We ran r²SCAN on InAlP2 (space group I-42d, No. 122) and found that its density ρ is 3.69 g/cc and its atomisation energy per atom is 3.75 eV per atom.
When the (201) surface of SrAl2ThO6 (space group P4/mmm) is calculated with r²SCAN, the surface energy γ is 1.66 J m-2.
When bismuthinite (bismuth(III) sulfide) (space group Pnma, No. 62) is calculated with vdW-DF-cx, the average volume per atom is 24.3 Å3/atom. Experiment gives it a volume of 25.11 Å³/atom (diffraction).
When a BeCdGe2As4(100) slab (space group Pc, No. 7) is calculated with r²SCAN, the surface energy γ is 0.57 J m-2.
When pyrope (Mg3Al2Si3O12) is calculated with r²SCAN, the formation energy per atom is -3.11 eV per atom. When it is measured, the formation enthalpy is -1484.9 kcal/mol (298 K).
We ran r²SCAN on LaRuAl4Si2 (space group P4/mmm, No. 123) and found that its mean formation energy of a set of vacancies is 1.30 eV.
When a pentavanadium octasulfide(20-1) slab (space group C2/m, No. 12) is calculated with r²SCAN, the non-dissociative H2O adsorption energy with the r2SCAN functional is -0.72 eV.
When InMoF6 (space group R-3, No. 148) is calculated with HSE06, the computed Eg (direct) is 3.52 eV, the computed Eg (with SOC) is 3.47 eV, the density ρ is 4.28 g/cc and the decomposition energy (negative if stable) is 8 meV atom⁻¹.
We ran r²SCAN on K5Pt2H2S4O12Cl4F (space group Cm) and found that its density ρ is 3.21 g/cc and its atomisation energy per atom is 3.88 eV per atom.
We ran r²SCAN+rVV10 on wurtzite mercury sulfide and found that its density ρ is 7.54 g/cc, its decomposition energy (negative if stable) is 44 meV atom⁻¹ and its atomisation energy per atom is 2.11 eV per atom. In the lab, HgS (alpha, P3121) shows a density of 8.1 g/cm³ (298 K). In the lab, HgS (phase not stated) shows a cohesive energy of 398.3 kJ/mol (enthalpy of atomisation at 298 K).
We ran r²SCAN+rVV10 on Na2CuIn3Hf3S12 (space group P-1, No. 2) and found that its net magnetic moment μ is 0.00 μB per atom.
When CsAlSe2 (space group C2/c) is calculated with G0W0@r²SCAN, before the exciton, the computed G0W0 band gap without excitonic effects is 4.75 eV.
We ran HSE06 on InGaAs2 (space group Pmn2_1, No. 31) and found that its computed Eg (direct) is 0.75 eV and its computed Eg (with SOC) is 0.65 eV. In the lab, Ga0.5In0.5As (alloy, F-43m) shows a band gap of 0.72 eV (polycrystal, 300 K, direct, n = 5e16 to 2.5e18 cm-3, photoconductivity) and a band gap of 0.81 eV.
We ran r²SCAN on Au3Sc2GaO6 (space group C2/m, No. 12) and found that its average volume per atom is 13.2 Å3/atom.
When Sc6WN8 (space group Fm-3m, No. 225) is calculated with LDA, the formation energy per atom is -1.92 eV per atom.
When Sr3GeS (space group Pnma, No. 62) is calculated with r²SCAN, the formation energy per atom is -1.31 eV per atom.
We ran r²SCAN on Sr3MoO6 (space group R-3, No. 148) and found that its bulk modulus K is 102 GPa.
We ran r²SCAN on the (100) surface of ZnBeTe2 (space group Pmc21) and found that its surface energy γ is 0.31 J m-2.
We ran HSE06 on In3N (space group Pm-3m, No. 221) and found that its formation energy per atom is 0.94 eV per atom.
We ran HSE06 on GeNbVTe4 (space group P21) and found that its computed Eg (direct) is 1.20 eV and its computed Eg (with SOC) is 0.51 eV.
When Ca5Bi3 (space group P63/mcm) is calculated with r²SCAN+rVV10, the computed band-gap energy is 0.00 eV.
We ran r²SCAN on Re3CoB3 (space group Cmcm) and found that its net magnetic moment μ is 0.00 μB per atom.
When FeZr4Ru3Te4 (space group I-42m) is calculated with r²SCAN+rVV10, the formation energy per atom is -0.73 eV per atom.
We ran r²SCAN+rVV10 on CuAlCl4 (space group P-42c) and found that its bulk modulus K is 19 GPa.
When nickel metavanadate (space group C2/m, No. 12) is calculated with r²SCAN+U, the density ρ is 3.79 g/cc and the decomposition energy (negative if stable) is 15 meV atom⁻¹.
When a H interstitial defect (H_{i}) in monoclinic MgB12C2 is calculated with r²SCAN, the single-atom hydrogen binding energy in the host is -2.37 eV, the ΔV on adding one H atom is 1.0 Å3 and the H-induced change in net cell magnetic moment (one atom added) is 0.00 μ_B.
When a La5Al3Ge3O18(10-1) slab (space group P-1, No. 2) is calculated with r²SCAN, the IP is 6.75 eV.
When CaHg3Cd3O6(OH)Cl (space group C2/m, No. 12) is calculated with r²SCAN+rVV10, the density ρ is 7.54 g/cc, the decomposition energy (negative if stable) is 49 meV atom⁻¹ and the atomisation energy per atom is 3.22 eV per atom.
We ran r²SCAN+U on a nickel selenate(111) slab (space group Cmcm, No. 63) and found that its surface energy γ is 0.67 J m-2.
We ran r²SCAN on an indium antimonate(11-1) slab (space group P2_1/c, No. 14) and found that its surface energy γ is 1.17 J m-2.
We ran r²SCAN on strontium oxide (space group P-3m1, No. 164) and found that its density ρ is 5.02 g/cc, its decomposition energy (negative if stable) is 28 meV atom⁻¹ and its atomisation energy per atom is 5.26 eV per atom. Measurements on SrO (cubic, Fm-3m) find a density of 5.05 g/cm³ and a cohesive energy of 5.2008 eV per atom (0 K).
When Co8Ru8InAl15 (space group P4/nmm, No. 129) is calculated with r²SCAN, the average volume per atom is 12.6 Å3/atom.